ScSnN (P6̄m2) / DFT (PBEsol) / ΔE_f: -0.85 eV atom⁻¹
ordered In₀.₅Al₀.₅P₀.₅As₀.₅ (P3m1) / DSH / theoretical direct gap E_g,dir: 2.120 eV
Ca6Se3O2 (C2/m), +1% biaxial strain in the (001) plane, other dimensions held / DFT (r2SCAN) / theoretical direct gap E_g,dir: 0.646 eV
Al₂B₃N₅ (I4̄m2), at 4 GPa / TASK / theoretical direct gap E_g,dir: 4.407 eV
PbZrO₃ (Imma) / HISS / theoretical band gap E_g: 3.65 eV
ZrNbV₄ (F4̄3m), on the lattice of TaNbV4 / DFT (PBEsol) (remark: doubtful) / bulk resistivity at room temperature: 74.0 μΩ-cm
FeP (Cmcm) / PET-MAD-S 1.6 (machine-learned potential) (remark: without LO-TO splitting) / highest optical phonon frequency at Γ: 362 cm-1
TiNi₅ (Cmmm) / MACE-MPA-0 (machine-learned potential) / V/N: 11.5 Å³ per atom
MoNi₂ (Cmcm) / HISS+SOC / density of electronic states g(E) within roughly 0.2 eV on either side of the Fermi level: 0.511 states/eV per atom
SnGe2SeTe2 (P3m1) / rVV10 / harmonic mean of the directional hole effective masses: 0.243 m₀ / arithmetic mean of the Voigt and Reuss shear moduli: 20.43 GPa / VRH-averaged elastic modulus E: 51.00 GPa / single-crystal elastic constant C11: 78.62 GPa / single-crystal elastic constant C12: 20.93 GPa
hexagonal Sb2Te (P-3m1), +1% biaxial strain in the (0001) plane / HSE06+D3(BJ) / theoretical band gap E_g: 0.00 eV
ordered Mg₀.₁₂₅Hg₀.₂₅Zn₀.₆₂₅Se (P3m1) / PET-OMAD-S+D3(BJ) (machine-learned potential) / K_0: 61 GPa
ordered Cs₀.₂₅Rb₀.₅K₀.₂₅I (Cmmm) / DFT (PBEsol) / average ε_∞: 2.900 / static refractive index n(0) averaged over directions: 1.703
MgZn₂In₂O₆ (R3m) / optB88-vdW / V/N: 13.2 Å³ per atom
Sc₂InN₃ (I4/mmm), +1.5% biaxial strain in the (001) plane / DFT (r2SCAN) / strain component in the direction normal to (001): -1.082 %
ScTiRuFe (F-43m) / DFT (r2SCAN) (remark: doubtful) / theoretical band gap E_g: 0.00 eV
KNbS2 (P63/mmc) / DFT (r2SCAN) / ΔE_f: -1.40 eV atom⁻¹
In₂SbBi (P4̄m2) / DFT-LDA / V/N: 35.2 Å³ per atom
BaAl₂Ge₂O₈ (P3̄) / DFT (PBEsol) (remark: doubtful: two programs disagree under PBEsol) / orientation-averaged phonon thermal conductivity at 300 K: 2.433 W/m-K / κ_L perpendicular to c at 300 K: 2.733 W/m-K / phonon thermal conductivity along the c-axis at 300 K: 1.832 W/m-K / mean κ_lat of the monoisotopic crystal at T = 300 K: 2.439 W/m-K
ordered Sn₀.₁₂₅Ge₀.₈₇₅ (P4̄m2) / MACE-MPA-0 (machine-learned potential) (remark: without LO-TO splitting) / highest optical phonon frequency at Γ: 260 cm-1 [experiment: Sn0.125Ge0.875 (alloy, diamond cubic, biaxially strained, Fd-3m): highest zone-centre phonon = 295 cm⁻¹ (film, 125 K, Raman spectroscopy)]
SrMg₅Pd₂ (Immm) / SevenNet-0 (machine-learned potential) / ΔE_f: -0.43 eV atom⁻¹
Mg₂NbRh₄In (P4/mmm) / WC (remark: doubtful: the average over energy may be far from the value at the Fermi level itself, and can even change the other way) / density of electronic states g(E) within roughly 0.2 eV on either side of the Fermi level: 0.279 states/eV per atom
ordered Ba₀.₂₅Sr₀.₇₅HgIn (Pm) / hybrid DFT (HSE06) / theoretical band gap E_g: 0.00 eV
BaSrAuP (F4̄3m) / DFT-LDA / V/N: 26.6 Å³ per atom
Pb₂SnZnSe₄ (Pm) / vdW-DF / V/N: 34.8 Å³ per atom
delafossite CoPdO₂ (R3̄m) / HISS+SOC / V/N: 10.1 Å³ per atom
MgHg₆Te₇ (R3m), +1.6% uniaxial strain along [0001] / DFT (PBEsol) / V/N: 34.6 Å³ per atom
Ga₅N₂As₃ (R3m) / optB88-vdW / V/N: 19.2 Å³ per atom
ordered SrRu₂SiAs₀.₅P₀.₅ (Amm2), -1% uniaxial strain along [010] / mBEEF / V/N: 18.3 Å³ per atom
CoMn (Pm3̄m) / vdW-DF / V/N: 12.2 Å³ per atom
BaLaSi₂Ge₂ (P3̄m1), on the lattice of BaLaAl2Ge2 / AM05 / density of electronic states g(E) within roughly 0.2 eV on either side of the Fermi level: 0.532 states/eV per atom
TeS₂ (R3̄m) / PET-OMAD-S+D3(BJ) (machine-learned potential) (remark: doubtful: it relaxed to a cell whose proportions differ from the given one's by over 8%; without LO-TO splitting) / highest optical phonon frequency at Γ: 297 cm-1